Within r2SCAN, Si_As in Ga4NPAs2 (Amm2, no. 38) (1 in 8) is found to have an energy of substitution of 1.57 eV.
Within SevenNet-0 (machine-learned potential), Co2Ag (P-3m1, no. 164) is found to have a V/N of 13.4 A^3/atom.
Pb_Ag in AgCu2MnSe4 (I-42m, no. 121) (1 in 4) was studied in PBEsol, where its lattice parameter along the a axis equals 5.661 Å, its lattice parameter c equals 10.78 Å, its ⟨dNN⟩ (dopant site, 4-fold coordination) equals 2.793 Å and its volume change per atom equals 2.415 %.
WAl5 (P6322) was studied in r²SCAN+SOC, where its electronic density of states near the Fermi level (within about 0.4 eV) equals 0.191 states/eV per atom.
A slab model of the (001) surface of InSe (about 9 Å thick, with Al for the outermost In) was studied in LDA+SOC, where its electronic density of states near the Fermi level (within about 0.2 eV) equals 0.510 states/eV per atom.
Zn substituting for Ta (site 2 of 2) in 4Hb-TaS2 (P63/mmc) (1 in 12) was studied in HSEsol, where its electronic density of states near the Fermi level (within about 0.4 eV) equals 0.388 states/eV per atom.
Within B1WC, Cd4ZnSe3S2 (C2, no. 5) is found to have a calculated energy band gap of 1.66 eV.
Within HSE06, a tetragonal zircon BiVO4(100) slab (7.3 Å film) is found to have a calculated smallest direct gap of 4.468 eV.
A neutral C interstitial in Pt9CuIn2 (P4/mmm) (24-atom cell) was studied in LDA, where its electronic density of states near the Fermi level (within about 0.4 eV) equals 0.721 states/eV per atom.
a Pb2CdSeTe2(010) slab (Imm2, no. 44) (12.4 Å film) was studied in HSE06, where its ionisation energy equals 4.62 eV.
Within PBEsol, neutral V_Bi in CsBiO2 (C2/c, no. 15) (32-atom cell) is found to have a calculated electronic gap between occupied and empty levels of 0.363 eV.
As substituting for Sn in SnSi7 (I-42m) (1 in 4) was studied in WC, where its calculated electronic gap between occupied and empty levels equals 0.000 eV.
Ta4CoIr3Ge4 (Pm) was studied in PBEsol, where its E_form equals -0.49 eV/atom.
Within r2SCAN, a neutral Li-on-Sn antisite in Li2SnF6 (P42/mnm) (36-atom cell) is found to have a total magnetic moment per cell of 2.999 Bohr magnetons and a maximum local spin moment of 0.495 Bohr magnetons.
Within PBEsol, neutral V_P (site 2 of 2) in MgMn2P2O8F2 (P1, no. 1) (30-atom cell, from the pure elements) (remark: doubtful: the cell isn't fully relaxed) is found to have a formation enthalpy of 9.19 eV.
Within LDA, Pd3In (P63/mmc, no. 194) (remark: doubtful: it includes the strain energy of another functional's geometry) is found to have an E_form of -0.41 eV/atom. Measurements on Pd3In (I4/mmm) find a formation enthalpy of -212.6 kJ/mol (powder, 320 K, liquid-tin solution calorimetry).
Within r²SCAN+SOC, a ZrAu2Al(110) slab (Fm-3m, no. 225) (7.0 Å film) is found to have an electronic density of states near the Fermi level (within about 0.2 eV) of 0.692 states/eV per atom.
a Sr2HgAsSb(100) slab (Cmc21, no. 36) (9.2 Å film) was studied in r2SCAN, where its electron affinity χ equals 2.85 eV.
an YGe(100) slab (Pnma, no. 62) (3.9 Å film) was studied in optB86b-vdW (remark: doubtful: it includes the strain energy of another functional's geometry), where its specific surface energy equals 1.74 J/m2.
Sc_Ti (next to 2 Au, 6 Ga and 4 Ti) in Ti6AuGa5 (Immm, no. 71) (1 in 18) was studied in PBEsol, where its electronic density of states near the Fermi level (within about 0.4 eV) equals 0.846 states/eV per atom.
LiZrCu4 (F-43m, no. 216) was studied in LDA, where its electronic density of states near the Fermi level (within about 0.4 eV) equals 0.543 states/eV per atom.
Within PBEsol, an ordered Hf0.5Ti0.5N(001) slab (I41/amd, no. 141) (6.5 Å film) is found to have a specific surface energy of 1.59 J/m2.
Within LDA, C15 TiCo2 (Fd-3m) is found to have an electronic density of states near the Fermi level (within about 0.4 eV) of 1.404 states/eV per atom.
ordered VSe0.75S1.25 (Cm, no. 8) was studied in LDA, where its calculated energy band gap equals 0.00 eV.
As_Si (site 5 of 5) in ordered Ge2.5Si2.5C (P1, no. 1) (1 in 10) was studied in GFN1-xTB (tight binding), where its electronic density of states near the Fermi level (within about 0.4 eV) equals 0.252 states/eV per atom.
A neutral Sn vacancy (site 1 of 2) in AgSn2Sb3 (Cc) (36-atom cell, from the pure elements) was studied in PBEsol (remark: doubtful: a label or description may not fit the structure that was computed), where its formation enthalpy equals 1.04 eV.
Within rMS-RPBEl, neutral V_Sc in Sc6ReO12 (R-3, no. 148) (38-atom cell, from the pure elements) (remark: doubtful: it includes the strain energy of another functional's geometry) is found to have a formation enthalpy of 9.58 eV.
Within r2SCAN, a slab model of the (001) surface of Y6Ru5Ag (about 7 Å thick ({110} on the underlying cubic axes), with Rh for the outermost Ru) is found to have a work function of 3.51 eV.
a CuCdAlTe3(010) slab (Cm, no. 8) (6.5 Å film) was studied in WC (remark: doubtful: it includes the strain energy of another functional's geometry), where its specific surface energy equals 0.43 J/m2.
Li4CaBi2 (C2/m, no. 12) was studied in PBEsol, where its V/N equals 22.7 A^3/atom.
Within HISS, an InMnF3(100) slab (C2/m, no. 12) (10.8 Å film) (remark: not the ground state) is found to have a maximum local spin moment of 4.413 Bohr magnetons.
Within vdW-DF, neutral V_In in Ca4Au5In (P4/mmm, no. 123) (40-atom cell) is found to have an electronic density of states near the Fermi level (within about 0.4 eV) of 0.537 states/eV per atom.